DFT results

Cd4PtAuLi2 (space group R3m) / rSCAN / calculated band gap: 0.00 eV
NaLiCu2Se2 (space group Immm), +2% biaxial strain in the (001) plane / DFT (PBEsol) / volume: 25.5 Å³ per atom
ZrO2 (space group P42/nmc), (110) plane strained biaxially by -2% / DFT (PBEsol) / static permittivity: 37.1 [experimental value: unstrained ZrO2 (tetragonal, P42/nmc): static permittivity 26 (ceramic, 298 K, at 100 kHz)]
SnCaLi (space group P-6m2) / DFT (PBEsol) / lowest optical phonon at the zone centre (negative if imaginary): 66.41 cm⁻¹
NiRu2Ge2Si (space group P3m1) / r2SCAN meta-GGA / density of states within about 0.2 eV of the Fermi level: 0.927 states/eV per atom
Pb3Si5 (space group Cm) / r2SCAN+rVV10 / density of states within about 0.2 eV of the Fermi level: 0.313 states/eV per atom
Ge5Si2C3 (space group Cm), under 8 GPa / r2SCAN meta-GGA / longest distance from Ge to its first shell of neighbours: 2.810 Å / change in volume: -6.179 %
tetragonal SiS2, -3% axial strain in the [100] direction / DFT (PBEsol) (remark: without LO-TO splitting) / top optical phonon: 542 cm⁻¹ [experimental value: unstrained SiS2 (bulk chain structure of edge-sharing tetrahedra, Ibam): highest zone-centre phonon 630 cm⁻¹ (Raman)]
AlGaIn2P4 (space group P3m1) / HSE06@PBE / calculated band gap: 1.39 eV [experimental value: Al0.25Ga0.25In0.5P (alloy, F-43m): band gap 2.25 eV (disordered alloy, at direct-indirect crossover composition)]
TiHfSr2O6 (space group Pmm2), +1.5% axial strain in the [100] direction / DFT (PBEsol) / lattice constant a: 4.071 Å / lattice constant b: 7.908 Å / lattice constant c: 4.043 Å / density: 6.348 g/cm³ / mean distance to the nearest neighbour: 2.092 Å / shortest distance from Ti to its first shell of neighbours: 1.836 Å
AlGa2InO6 (space group Cm), +1% axial strain in the [010] direction / DFT (PBEsol) / calculated smallest direct gap: 2.235 eV
InBN2 (space group P-6m2) / rSCAN / density of states within about 0.2 eV of the Fermi level: 0.114 states/eV per atom